Calculated properties

As measured, W0.5Mo0.5S2 (R3m) has a band gap of 2.2 eV (nanostructure, 1 layer, 295 K, scanning tunnelling spectroscopy). According to GFN1-xTB (tight binding), Oᵢ[0] in ordered W₀.₅Mo₀.₅S₂ (R3m) (24-atom supercell) (remark: doubtful: it relaxed to a cell whose proportions differ from the given one's by over 8%) has a calculated maximum gap around the Fermi energy of 0.717 eV and a calculated energy separation between the highest filled and lowest empty states of 0.717 eV.

At the HSE03 level, magnesium cadmium zinc oxide (Mg₂CdZnO₄) (P4/mmm) shows a calculated maximum gap around the Fermi energy of 1.611 eV and a calculated energy separation between the highest filled and lowest empty states of 1.611 eV.

According to optB86b-vdW, a neutral Zn interstitial in MgCd2ZnS2O2 (Amm2) (32-atom cell) has a calculated maximum gap around the Fermi energy of 0.506 eV and a calculated energy separation between the highest filled and lowest empty states of 0.082 eV.

When GaAlO3 (alloy, R-3c) is measured, the band gap is 6.45 eV (film, XPS energy-loss onset). At the PBE level, Sn_Al in gallium aluminum oxide (GaAlO₃) (R3̄) (1 out of 8) shows a calculated maximum gap around the Fermi energy of 2.926 eV and a calculated energy separation between the highest filled and lowest empty states of 0.000 eV.

According to r²SCAN0, indium gallium aluminum arsenide (InGa₃AlAs₅) (Cm) has a calculated maximum gap around the Fermi energy of 1.717 eV and a calculated energy separation between the highest filled and lowest empty states of 1.717 eV.

At the HSE06@PBE level, orthorhombic barium dichloride shows a calculated maximum gap around the Fermi energy of 6.321 eV and a calculated energy separation between the highest filled and lowest empty states of 6.321 eV.

At the PBEsol level, double perovskite Ba₂ZnMoO₆ shows a calculated maximum gap around the Fermi energy of 2.169 eV and a calculated energy separation between the highest filled and lowest empty states of 2.169 eV.

According to HSE03, Vac_Cl[0] (5-fold site) in Suzuki-type Li₆MgCl₈ (Fm3̄m) (30-atom supercell) has a calculated maximum gap around the Fermi energy of 4.088 eV, a calculated energy separation between the highest filled and lowest empty states of 0.912 eV, a total spin magnetic moment of the cell of 1 μB and a maximum local spin moment of 0.056 μB.

At the PBEsol level, Si_Sn[0] (site 2 of 2) in GeSn₃Si₂N₈ (C2) (28-atom supercell) shows a calculated maximum gap around the Fermi energy of 1.224 eV and a calculated energy separation between the highest filled and lowest empty states of 1.224 eV.

At the PBE level, N_O (site 1 of 6) in Ba₃Sr₃P₄O₁₆ (C2/m) (1 out of 16) shows a calculated maximum gap around the Fermi energy of 4.125 eV and a calculated energy separation between the highest filled and lowest empty states of 0.543 eV.

According to LDA, Liᵢ[0] in molybdenite (moly disulfide) (P6₃/mmc) (24-atom supercell) has a calculated maximum gap around the Fermi energy of 0.777 eV and a calculated energy separation between the highest filled and lowest empty states of 0.000 eV.

When In0.25Ga0.75N (alloy, wurtzite, P63mc) is measured, the band gap is 2.71 eV (film, spectroscopic ellipsometry). At the r²SCAN+rVV10 level, Al substituting for Ga in InGa3N4 (P63mc) (1 in 12) shows a calculated maximum gap around the Fermi energy of 1.649 eV and a calculated energy separation between the highest filled and lowest empty states of 1.649 eV.

Experiment gives undoped HgSe (F-43m) a band gap of 0.0 eV (zero-gap material). According to HSE06@PBE, Zn_Hg in HgSe (mercury(II) selenide) (P3₂21) (1 out of 12) has a calculated maximum gap around the Fermi energy of 1.562 eV and a calculated energy separation between the highest filled and lowest empty states of 1.562 eV.

At the HSE06 level, gallium scandium nitride (GaSc₅N₆) (P6̄m2) shows a calculated maximum gap around the Fermi energy of 2.102 eV and a calculated energy separation between the highest filled and lowest empty states of 2.102 eV.

When undoped YNbO4 (monoclinic fergusonite, C2/c) is measured, the band gap is 4.55 eV (powder, UV-vis diffuse reflectance). According to PBE, a neutral Nb vacancy in YNbO4 (P21) (24-atom cell) has a calculated maximum gap around the Fermi energy of 2.101 eV and a calculated energy separation between the highest filled and lowest empty states of 0.015 eV.

According to PBE, ordered W₀.₇₅Mo₀.₂₅Se₂ (Imm2) has a calculated maximum gap around the Fermi energy of 0.947 eV and a calculated energy separation between the highest filled and lowest empty states of 0.947 eV.